Calculations on In3AsSb2 in P3m1 with DFT-PBE (remark: doubtful) yield a density of states within about 0.4 eV of the Fermi level of 0.053 states/eV per atom.
Calculations on the (100) surface of SnSiO4 in P-421m (4.5 Å film) with RPBE yield an electron affinity of 5.1 eV.
Calculations on boron incorporated on the fluorine sublattice (B_F) in Ag₂F (silver fluoride) in #164 (site fraction 1/9) with WC yield a density of states within about 0.4 eV of the Fermi level of 0.176 states/eV per atom.
Calculations on phosphorus incorporated on the tellurium sublattice (P_Te) in ordered CdSe₀.₅Te₀.₅ in #156 (site fraction 1/9) with DFT-PBEsol yield a lattice constant a of 4.401 Å, a lattice constant c of 7.284 Å, a mean distance from the doped site to its 4 nearest neighbours of 2.486 Å and a change in volume per atom of -2.006 %.
Calculations on the (11-20) surface of Zn3SSeTe in P3m1 (8.2 Å film) with DFT-HSE06 yield a calculated smallest direct gap of 2.733 eV.
With DFT-r2SCAN, we obtain for HfZrTiN₃ (hafnium zirconium titanium nitride) in #5 a density of states within about 0.4 eV of the Fermi level of 0.394 states/eV per atom.
Calculations on beta-PbO with HSE06@PBE yield a calculated smallest direct gap of 3.188 eV. Experiment gives PbO (P4/nmm) a smallest direct gap of 2.84 eV (300 K, optical absorption).
Calculations on a (010) slab of Al1 As3 Ga3 P1 in #8 (6.0 Å thick film) with DFT-r2SCAN yield a calculated band gap of 0.6 eV.
With DFT-PBE, we obtain for a neutral oxygen monovacancy (V_O) (next to 1 Cd, 1 Ga and 2 In) in CdInGaO₄ (cadmium indium gallium oxide) in #74 (vs. pure elements, 28 atoms/cell) a defect formation energy of 3.3 eV.
With DFT-PBE, we obtain for a neutral sulfur-on-tungsten antisite (S_W) in a sheet of S1 Se1 W1 (cell size N_atoms = 36) (remark: doubtful) a work function of 5.0 eV.
Calculations on Ta2AsP in Imm2 with DFT-PBE yield a lowest optical phonon at the zone centre (negative if imaginary) of 127.3 cm⁻¹.
With DFT-PBEsol, we obtain for a (001) slab of scheelite-type YVO₄ (5.6 Å thick film) an ionization potential of 7.3 eV.